The (110) surface plane of intermetallic MnAgAl₂ (No. 123) (3.9 Å thin film) was studied in MS-B86bl, where its calculated electronic band gap equals 0.00 eV. The (100) surface plane of intermetallic Pt₂NiCu₃ (No. 12) (15.6 Å thin film) was studied in PBEsol, where its E_vac − EF equals 4.99 eV. Within SCAN, a Sb dopant on a Te site (site 1 of 2) in Pb₅SSe₂Te₂ (No. 42) (1 in every 6 substituted) (remark: doubtful: it includes the strain energy of another functional's geometry) is found to have a substitution energy E_sub of 1.10 eV. Within MACE-MPA-0+D3(BJ) (machine-learned potential), a neutral O monovacancy (site 2 of 4) in AsNbO₄ (No. 7) (24-atom simulation cell, with respect to the elemental phases) is found to have a formation energy of 4.53 eV. SrY3In2 (Pmc21) was studied in PBEsol (remark: without LO-TO splitting), where its highest-frequency Γ mode without LO–TO splitting equals 177 cm^-1. The (110) surface plane of intermetallic CoAg₃Zn₄ (No. 123) (10.1 Å thin film) was studied in LDA, where its electronic density of states near the Fermi level (within about 0.2 eV) equals 0.500 states/eV per atom. Within r2SCAN, the (001) surface plane of hafnium nickel carbide (Hf₂NiC) (No. 63) (5.1 Å thin film) is found to have an electronic density of states near the Fermi level (within about 0.2 eV) of 0.702 states/eV per atom. Within MVS, the (112̄0) surface plane of titanium nickel silicide (Ti₂Ni₃Si₄) (No. 164) (7.6 Å thin film) is found to have an E_vac − EF of 4.52 eV. Within PBEsol, Co5NiAl6 (Immm) is found to have a heat of formation of -0.62 eV per atom. CuSO4 (P21/m) was studied in PBEsol+D3 (remark: not the ground state), where its max. atomic spin moment ms equals 0.567 μB. In the lab, CuSO4 (CuSO4 type, Pnma) shows an ordered moment of 0.8 μB (for Cu, neutron diffraction). Within PBEsol, intermetallic HfZrInAl (No. 99) is found to have an electronic density of states near the Fermi level (within about 0.4 eV) of 0.668 states/eV per atom. A Ti dopant on an Al site in intermetallic RuAl₂ (No. 139) (1 in every 18 substituted) was studied in r2SCAN, where its cell parameter a equals 3.120 Å, its c-axis length equals 8.533 Å, its average nearest-neighbor distance at the 14-coordinate dopant site equals 2.815 Å and its relative change in mean atomic volume equals 0.906 %. palladium nickel boride (PdNi₂B) (No. 63) was studied in PBEsol, where its bulk modulus B equals 237 GPa. calcium palladium germanide (CaPdGe₂) (No. 63) was studied in PET-MAD-S 1.6 (machine-learned potential), where its volume per atom equals 18.8 A^3/atom. The (110) surface plane of indium tin selenide (InSn₃Se₄) (No. 123) (11.8 Å thin film) was studied in PBEsol, where its E_vac − EF equals 4.14 eV. An In dopant on a Zn site (site 1 of 3) in intermetallic La₂Au₃Zn₄Ga (No. 115) (1 in every 16 substituted) was studied in r2SCAN, where its electronic density of states near the Fermi level (within about 0.4 eV) equals 0.580 states/eV per atom. Within MS0, a 2D form of RhClI₂ (No. 12) (2L) is found to have a calculated electronic band gap of 1.74 eV. The (110) surface plane of intermetallic Ca₃In₃Sn₂ (No. 63) (8.7 Å thin film) was studied in PBEsol, where its E_vac − EF equals 3.91 eV. Within HSE06, the (101) surface plane of Rb₂TeO₂F₄ (No. 87) (10.2 Å thin film) is found to have a calculated minimum vertical band gap of 5.468 eV. A N dopant on an O site (site 4 of 8) in magnesium cadmium zinc oxide (Mg₃Cd₂Zn₃O₈) (No. 8) (1 in every 16 substituted) was studied in M05-2X (remark: doubtful: the step to a band edge, which was taken from another method's bands, may not hold here), where its calculated max. energy gap near EF equals 5.205 eV and its calculated highest occupied to lowest unoccupied eigenvalue gap equals 5.205 eV. Within PBEsol, the (100) surface plane of cadmium mercury zinc selenide (CdHg₂Zn₂Se₅) (No. 44) (6.2 Å thin film) is found to have an EA of 4.33 eV. Within PBEsol, a Zn dopant on an Al site in intermetallic Ag₂CuAl (No. 99) (1 in every 8 substituted) is found to have an electronic density of states near the Fermi level (within about 0.4 eV) of 0.256 states/eV per atom. Within PBE0, a Bi dopant on a Cd site in cadmium chromium fluoride (CdCrF₆) (No. 148) (1 in every 4 substituted) (remark: doubtful) is found to have a calculated max. energy gap near EF of 1.465 eV. The neutral Li self-interstitial in ZnLiBO₃ (No. 2) (48-atom simulation cell, with respect to the elemental phases) was studied in PBEsol, where its formation energy equals 0.67 eV. Within MS-PBEl, Ba₄H₄Se₄I₃Br (No. 8) (remark: doubtful: it includes the strain energy of another functional's geometry) is found to have a heat of formation of -1.30 eV per atom. The (010) surface plane of yttrium aluminum oxide (YAlO₃) (No. 26) (11.3 Å thin film) was studied in HSE06, where its average nearest-neighbor distance ⟨dNN⟩ equals 1.907 Å, its slab thickness d between the centres of the outermost atoms equals 9.916 Å and its min. internuclear distance equals 1.780 Å. intermetallic CoAl₅ (No. 164) was studied in MACE-MPA-0 (machine-learned potential) (remark: without LO-TO splitting), where its highest-frequency Γ mode without LO–TO splitting equals 277 cm^-1. Within HSE06, the (112̄0) surface plane of ZnCd₂SSe₂ (No. 156) (4.1 Å thin film) is found to have a surface energy of 0.26 J m-2. Within SevenNet-0 (machine-learned potential), cesium palladium telluride (CsPdTe) (No. 12) is found to have a lowest optical phonon frequency at Γ (imaginary shown as negative) of 27.07 cm^-1. A Pb dopant on an In site in indium aluminum phosphide (InAlP₂) (No. 115) (dopant: Pb, 12.5%) was studied in r2SCANh (remark: doubtful: the k-mesh, or the interpolation on it, may be too coarse), where its calculated max. energy gap near EF equals 1.004 eV, its calculated highest occupied to lowest unoccupied eigenvalue gap equals 0.000 eV, its total spin moment per cell equals 0.500 μB and its max. atomic spin moment ms equals 0.050 μB. As measured, Al0.5In0.5P (alloy, F-43m) has a smallest direct gap of 2.69 eV (film, 5 K). The (101̄0) surface plane of intermetallic Ba₇Sr₄Ca (No. 164) (11.7 Å thin film) was studied in PBEsol, where its surface energy equals 0.45 J m-2. A Ge dopant on a Si site in titanium palladium silicide (TiPdSi) (No. 62) (1 in every 8 substituted) was studied in r2SCAN, where its substitution energy E_sub equals 0.40 eV.